Calculated properties

[HISS] RhP in No. 194 (remark: without LO-TO splitting): highest phonon wavenumber at q = 0 (without LO–TO splitting) = 351 cm^-1
[BLYP] Ni5Pd3Ag2 in C2: electronic DOS in a window of about ±0.4 eV centered on the Fermi energy = 1.420 states/eV per atom, electron spin polarization in an energy window around E_F = -55.00 %, maximum spin magnetic moment on a single atom = 0.685 μ_B
[rVV10] ZrMn2S6 in No. 164: magnetic moment = 0.66 μB/atom
[DFT-HSE06] InSnAs in F-43m: ΔE_f = 0.28 eV/atom
[DFT (LDA)] GeS2 in No. 137, +3.6% shear deformation between [100] and [001]: strain energy = 0.995 meV per atom, stress in shear = 0.421 GPa
[DD-PBE0] KNa2BiBr6 in R3: calculated energy band gap = 5.59 eV
[DFT-PBEsol] Ba2NiPt2 in No. 164: C33 = 26.62 GPa, C44 = 1.94 GPa, frequency of the highest optical mode at Γ in the computed cell = 223.2 cm^-1, excess enthalpy over a mechanical mixture of P-3m1 Ba2Ni3 and P-3m1 Ba2Pt3 = -36.35 meV per atom, ν (Hill average) = 0.293
[BLYP] Mo6CoCu in No. 200 (remark: doubtful: it includes the strain energy of another functional's geometry): ΔE_f = 0.17 eV/atom
[AM05] YMoN3 in P21/m: electron band mass = 0.76 m_0
[SCAN+rVV10] WTiV2C4 in No. 25: electronic DOS in a window of about ±0.2 eV centered on the Fermi energy = 0.534 states/eV per atom
[optB86b-vdW] BaLuTe2 in P4/mmm: electronic DOS in a window of about ±0.2 eV centered on the Fermi energy = 0.533 states/eV per atom, avg. Fermi velocity v_F = 5.695 10⁵ m/s
[SevenNet-l3i5 (machine-learned potential)] CoPtF6 in No. 148, under biaxial strain of +0.8% in the (10-10) plane: frequency of the lowest Γ-point optical mode (negative values denote imaginary frequencies) = 94.40 cm^-1
[DFT-PBEsol] calcite-type InBO3 in No. 167: bulk modulus B_0 = 166 GPa [experiment: bulk modulus = 158 GPa (synchrotron powder XRD in a diamond anvil cell at room temperature)]
[DFT-PBEsol] TiMo3N4 in No. 164: bulk modulus B_0 = 357 GPa
[DFT-r2SCAN] CdGa2S3Se in No. 1: ΔE_f = -0.84 eV/atom
[DFT-r2SCAN] EuLiSF in No. 129: bulk modulus B_0 = 56 GPa